{"compound": "Co₃GaAl₂In", "space_group": "C2/m", "system": "-1.5% (001) biaxial strain", "method": "DFT (PBEsol)", "lattice constant a [Å]": 5.702, "lattice constant b [Å]": 8.129, "lattice constant c [Å]": 4.899, "density [g/cm³]": 7.295, "mean distance to the nearest neighbour [Å]": 2.454, "shortest distance from Ga to its first shell of neighbours [Å]": 2.449}
{"compound": "MnNi₇", "space_group": "Fm-3m", "system": "P = 8 GPa", "method": "DFT (PBEsol)", "lattice constant a [Å]": 6.900, "density [g/cm³]": 9.418, "mean distance to the nearest neighbour [Å]": 2.439, "shortest distance from Mn to its first shell of neighbours [Å]": 2.439, "longest distance from Mn to its first shell of neighbours [Å]": 2.439, "change in volume [%]": -3.328}
{"compound": "NaCaIrH₆", "space_group": "I-4m2", "method": "HSE06 hybrid DFT", "lattice constant a [Å]": 5.085, "lattice constant c [Å]": 7.198, "density [g/cm³]": 4.662, "mean distance to the nearest neighbour [Å]": 1.865}
{"compound": "C2F4", "space_group": "P21/c", "method": "HSE06+D3", "lattice constant a [Å]": 4.474, "lattice constant b [Å]": 6.224, "lattice constant c [Å]": 6.319, "density [g/cm³]": 2.148, "mean distance to the nearest neighbour [Å]": 1.318, "β of the conventional cell [°]": 118.5}
{"compound": "In₅P₄Sb", "space_group": "I-4m2", "method": "r2SCAN meta-GGA", "lattice constant a [Å]": 4.270, "lattice constant c [Å]": 30.12, "density [g/cm³]": 4.957, "mean distance to the nearest neighbour [Å]": 2.595, "shortest distance from Sb to its first shell of neighbours [Å]": 2.769, "longest distance from Sb to its first shell of neighbours [Å]": 2.769}
{"compound": "BaVS3", "space_group": "Pm-3m", "system": "at 2 GPa", "method": "DFT (PBEsol)", "lattice constant a [Å]": 4.638, "density [g/cm³]": 4.736, "mean distance to the nearest neighbour [Å]": 2.511, "shortest distance from V to its first shell of neighbours [Å]": 2.319, "longest distance from V to its first shell of neighbours [Å]": 2.319, "change in volume [%]": -2.152, "expt.": "BaVS3 (hexagonal, P63/mmc) at ambient pressure: density 4.28 g/cm³ (X-ray diffraction)"}
{"compound": "W3VCrN5", "space_group": "R3m", "system": "at 3 GPa", "method": "DFT (PBEsol)", "remark": "not the ground state", "lattice constant a [Å]": 2.832, "lattice constant c [Å]": 40.33, "density [g/cm³]": 12.88, "mean distance to the nearest neighbour [Å]": 2.088, "shortest distance from V to its first shell of neighbours [Å]": 2.043, "longest distance from V to its first shell of neighbours [Å]": 2.061}
{"compound": "CB₄Cl₆O", "space_group": "R3m", "system": "P = 1 GPa", "method": "HSE06+D3", "lattice constant a [Å]": 10.81, "lattice constant c [Å]": 7.323, "density [g/cm³]": 1.909, "mean distance to the nearest neighbour [Å]": 1.609, "shortest distance from C to its first shell of neighbours [Å]": 1.131, "longest distance from C to its first shell of neighbours [Å]": 1.131, "expt.": "CB4Cl6O (R3m) at ambient pressure: a = 11.15, c = 7.586 Å (292 K, diffraction)"}
{"compound": "stannite-type Cu₂HgSiTe₄", "system": "P = 4 GPa", "method": "HSE06 hybrid DFT", "lattice constant a [Å]": 6.022, "lattice constant c [Å]": 11.64, "density [g/cm³]": 6.814, "mean distance to the nearest neighbour [Å]": 2.541, "shortest distance from Te to its first shell of neighbours [Å]": 2.498, "longest distance from Te to its first shell of neighbours [Å]": 2.785, "expt.": "Cu2HgSiTe4 (stannite, I-42m) at ambient pressure: a = 6.092, c = 11.831 Å (300 K); Cu2HgSiTe4 (tetragonal, I-42m) at ambient pressure: density 6.5416 g/cm³ (calculated from X-ray cell)"}
{"compound": "Pb₆STe₅", "space_group": "C2/m", "system": "-1% (010) biaxial strain", "method": "r2SCAN meta-GGA", "lattice constant a [Å]": 23.41, "lattice constant b [Å]": 4.590, "lattice constant c [Å]": 7.810, "density [g/cm³]": 8.031, "mean distance to the nearest neighbour [Å]": 3.144, "shortest distance from S to its first shell of neighbours [Å]": 3.018}
{"compound": "GeH3BCl5PSi", "space_group": "P21/m", "system": "at 1 GPa", "method": "r²SCAN+D3(BJ)", "lattice constant a [Å]": 7.942, "lattice constant b [Å]": 6.605, "lattice constant c [Å]": 9.888, "density [g/cm³]": 2.082, "mean distance to the nearest neighbour [Å]": 1.772}
{"compound": "CdTiO3", "space_group": "Pna21", "system": "-0.75% biaxial strain in the (010) plane", "method": "DFT (PBEsol)", "lattice constant a [Å]": 5.377, "lattice constant b [Å]": 5.325, "lattice constant c [Å]": 7.593, "density [g/cm³]": 6.364, "mean distance to the nearest neighbour [Å]": 1.979, "shortest distance from Ti to its first shell of neighbours [Å]": 1.907, "expt.": "CdTiO3 (Pna21): a = 5.417, b = 5.348, c = 7.615 Å (diffraction, on the paper's own axes); unstrained CdTiO3 (orthorhombic, Pnma): density 6.5 g/cm³ (298 K)"}
{"compound": "In₅PBi₄", "space_group": "I-4", "system": "P = 3 GPa", "method": "r2SCAN meta-GGA", "lattice constant a [Å]": 10.16, "lattice constant c [Å]": 6.458, "density [g/cm³]": 7.176, "mean distance to the nearest neighbour [Å]": 2.694, "mean distance from the Bi site to its 4 nearest neighbours [Å]": 2.859}
{"compound": "CoPtAl₂", "space_group": "P2₁", "method": "DFT (PBEsol)", "lattice constant a [Å]": 4.714, "lattice constant b [Å]": 4.750, "lattice constant c [Å]": 4.725, "density [g/cm³]": 9.669, "mean distance to the nearest neighbour [Å]": 2.430}
{"compound": "Hf₂Si₅C₄Ge₃", "space_group": "R3m", "system": "P = 1 GPa", "method": "r2SCAN meta-GGA", "lattice constant a [Å]": 3.195, "lattice constant c [Å]": 74.08, "density [g/cm³]": 5.807, "mean distance to the nearest neighbour [Å]": 2.083, "mean distance from the Hf site to its first shell of neighbours [Å]": 2.131}
{"compound": "PtNb2S6", "space_group": "C2/m", "system": "-1.2% biaxial strain in the (001) plane", "method": "r²SCAN+D3(BJ)", "lattice constant a [Å]": 11.69, "lattice constant b [Å]": 3.232, "lattice constant c [Å]": 9.908, "density [g/cm³]": 5.624, "mean distance to the nearest neighbour [Å]": 2.393, "shortest distance from Nb to its first shell of neighbours [Å]": 2.468}